First-principles data

crystal  space group  case  theory  result  experimental value
gallium monosulfide  R-3m  -  HSE06@PBE  computed smallest direct gap 2.484 eV  GaS (3-layer polytype, R-3m): band gap = 2.55 eV (film, room-temperature photoluminescence)
Ag  Fm-3m  (001) surface, 10.1 Å film  DFT (PBE)  density of states within about 0.2 eV of the Fermi level 0.262 states/eV per atom  -